First-principles data

monoclinic Ge4SSe3 (Pm, no. 6); rev-vdW-DF2; bulk modulus B0: 30 GPa
tetragonal HfTi2N3 (I4/mmm, no. 139); PET-OMAD-S (machine-learned potential); bulk modulus B0: 249 GPa
tetragonal YSc2N3 (I4/mmm, no. 139); SevenNet-l3i5 (machine-learned potential); bulk modulus B0: 172 GPa
orthorhombic CoNiPtSi6 (Imm2, no. 44); PET-OMat-S (machine-learned potential); bulk modulus B0: 163 GPa
orthorhombic In3Ga2P3As2 (Imm2, no. 44); PBE; bulk modulus B0: 60 GPa
Fe2PtPd (P4/mmm); PBE; bulk modulus B0: 184 GPa
monoclinic AlInB10As12 (Cm, no. 8); PET-OMat-S (machine-learned potential); bulk modulus B0: 105 GPa
monoclinic HfTaZr2Ti4Si8 (Cm, no. 8); PET-OMat-S (machine-learned potential); bulk modulus B0: 148 GPa
trigonal In3PAsSb (P3m1, no. 156); PBEsol; bulk modulus B0: 53 GPa
monoclinic InGaBAl3P6 (Cm, no. 8); PET-OMat-S (machine-learned potential); bulk modulus B0: 82 GPa
Li3PSe3S (Cm); PET-OMat-S+D3(BJ) (machine-learned potential); bulk modulus B0: 33 GPa
monoclinic Hf3SSe5 (Cm, no. 8); PBE+D3(BJ); bulk modulus B0: 36 GPa
Co3Ni5Ge5Si3 (Pm); SevenNet-0 (machine-learned potential); bulk modulus B0: 150 GPa
monoclinic In3P2As (Cm, no. 8); GFN1-xTB (tight binding); bulk modulus B0: 63 GPa
rhombohedral Hf3TiCN3 (R3m, no. 160); PET-OMAD-S (machine-learned potential); bulk modulus B0: 245 GPa
monoclinic Sc2In4O9 (Cm, no. 8); SevenNet-0 (machine-learned potential); bulk modulus B0: 157 GPa
orthorhombic Pd2GeSi (Pmn21, no. 31); SevenNet-l3i5 (machine-learned potential); bulk modulus B0: 136 GPa
monoclinic TaNb5CN2 (Cm, no. 8); PET-OMat-S (machine-learned potential); bulk modulus B0: 238 GPa
monoclinic FeCo4 (C2/m, no. 12); MEAM (force field); bulk modulus B0: 205 GPa
rhombohedral B12AsP (R3m, no. 160); PBEsol+D3(BJ); bulk modulus B0: 204 GPa
hexagonal RhCo (P63/mmc, no. 194); MACE-MPA-0 (machine-learned potential); bulk modulus B0: 223 GPa
rock-salt cadmium sulphide; PBEsol; bulk modulus B0: 84 GPa; vs measured: CdS (P63mc): bulk modulus = 60.7 GPa
trigonal NiPd (P-3m1, no. 164); MACE-MPA-0 (machine-learned potential); bulk modulus B0: 173 GPa
monoclinic Bi2Sb2STe3Se2 (Pm, no. 6); PET-OMAD-S+D3(BJ) (machine-learned potential); bulk modulus B0: 39 GPa